Calculated properties

Task: estimate the GW (G₀W₀@PBE) result for rock-salt LiI (at 2 GPa).
Answer: calculated direct band gap 6.354 eV
When LiI (Fm-3m) at ambient pressure is measured, the band gap is 6.4 eV.

Q: What does HSEsol give for AlN (at 3 GPa)?
A: The calculated direct band gap is 5.472 eV.
When AlN (2H, P63mc) at ambient pressure is measured, the band gap is 6.2 eV (300 K).

Task: estimate the revTPSS result for Lu2GaAlO6 in P-6m2.
Answer: calculated direct band gap 3.311 eV

Task: estimate the DFT (PBE) result for orthorhombic BaSrZrTiO6 in No. 25 (+4.5% biaxial strain in the (001) plane, other dimensions held).
Answer: calculated direct band gap 2.564 eV

Q: What does HSE06@PBE give for monoclinic In4AlGaSe3S3 in No. 8 (-2% biaxial strain in the (001) plane)?
A: The calculated direct band gap is 2.294 eV.

Q: What does mBJ give for α-MnSO4 (spins alternating (001) planes)?
A: The calculated direct band gap is 4.894 eV.

Q: What does HSE06@PBE give for cubic double perovskite Ba2YNbO6 (+0.5% biaxial strain in the (111) plane)?
A: The calculated direct band gap is 4.771 eV.
In the lab, unstrained Ba2YNbO6 (Fm-3m) shows a band gap of 3.8 eV (powder, diffuse reflectance).

Q: What does B3LYP give for monoclinic SbBN2 in No. 12 (-1.2% biaxial strain in the (100) plane)?
A: The calculated direct band gap is 1.798 eV.